With DFT-r2SCAN, we obtain for the (100) surface of Si2CN4 [Aea2] (13.8 Å film) (remark: doubtful: it includes the strain energy of another functional's geometry) a surface energy per unit area of 1.4 J/m2.
In the lab, MoP (P-6m2) shows a = 3.23 Å (hP2) and a density of 7.34 g/cm³. With DFT-PBEsol, we obtain for WC-type molybdenum phosphide a unit cell dimension a of 3.208 angstrom, a lattice parameter c of 3.174 angstrom, a density ρ of 7.451 g cm⁻³, a mean nearest-neighbor separation of 2.439 angstrom and a shortest interatomic distance of 2.439 angstrom.
Calculations on trigonal intermetallic WMo$_2$ [P$\bar{3}$m1] with MACE-MPA-0 (machine-learned potential) yield an atomic volume of 16 Å³ per atom.
Calculations on a niobium-for-titanium substitution in cubic barium zirconium titanium oxide Ba$_2$ZrTiO$_6$ [Fm$\bar{3}$m] (1 of 4 replaced) with DFT-PBEsol yield a unit cell dimension a of 8.172 angstrom, a ⟨d$_{NN}$⟩ (dopant site, 6-fold coordination) of 1.991 angstrom and a relative change in mean atomic volume of 1.120 %.
With SevenNet-0 (machine-learned potential), we obtain for orthorhombic intermetallic HfNb$_2$Zr$_3$Zn$_6$ [Cmm2] a shear sound speed (polycrystalline) of 1.231 km/s and a Debye temperature from elastic constants of 158.5 K.
With r2SCAN+D3(BJ), we obtain for a two-dimensional (2D) nanosheet of monoclinic hafnium zirconium niobium sulfide Hf$_2$ZrNb$_2$S$_{10}$ [Cm] (2-layer-thick film) a work function of 5.8 eV.
Calculations on a neutral hafnium self-interstitial in trigonal HfSn$_2$S$_5$Se [P3m1] (vs. pure elements, 36 atoms/cell) with PET-OMat-S+D3(BJ) (machine-learned potential) yield a formation energy E$_f$ of -2.2 eV.
With RPBE, we obtain for the (1 1 0) rock-salt tantalum monocarbide surface (film 6.3 angstroms in thickness) a DOS within ~0.2 eV of E$_F$ of 0.393 states/eV per atom.
Calculations on a chlorine-for-selenium substitution in trigonal HfSSe [P3m1] (1 of 9 replaced) with DFT-r2SCAN (remark: doubtful: it includes the strain energy of another functional's geometry) yield an energy of substitution of -0.4 eV.
Experimentally, LaCrO3 (Pnma) has an ordered moment of 2.8 μB (powder, for Cr, neutron diffraction). Calculations on rhombohedral lanthanum chromium oxide [R$\bar{3}$c] with DFT (LDA) yield a maximum site-projected spin moment of 2.694 Bohr magnetons.
With PBE+D3(BJ), we obtain for monoclinic Sn$_4$S$_5$Se$_3$ [Pm] an atomic volume of 24 Å³ per atom.
With DFT-PBE, we obtain for the neutral germanium vacancy (6-fold site) in rhombohedral Ge$_3$Si$_3$N$_8$ [R$\bar{3}$m] (28-atom simulation cell) an average outward displacement of the defect's nearest neighbors of 0.071 angstrom and a maximum displacement of a host atom from its unrelaxed position of 0.072 angstrom.
Calculations on the (1 0 0) orthorhombic GeZrO$_4$ surface [Cmmm] (film 9.9 angstroms in thickness) with DFT-PBEsol yield a computed band-gap energy of 0.5 eV.
With PET-OMat-S (machine-learned potential), we obtain for the (0 1 0) orthorhombic Ti$_2$HfCN$_2$ surface [Imm2] (film 6.5 angstroms in thickness) a surface energy per unit area of 1.3 J/m2.
Measurements on PtGe (Pnma) find a formation enthalpy of -90.79 kJ/mol (direct synthesis calorimetry). Calculations on MnP-type platinum monogermanide [Pnma] with DFT-PBEsol yield a formation energy of -0.5 eV/atom.
Measurements on Sr2InTaO6 (C2/m) find a volume of 13.61 Å³/atom (diffraction). Calculations on tetragonal strontium indium tantalum oxide Sr$_2$InTaO$_6$ [P4/mmm] with DFT-PBE yield an atomic volume of 14 Å³ per atom.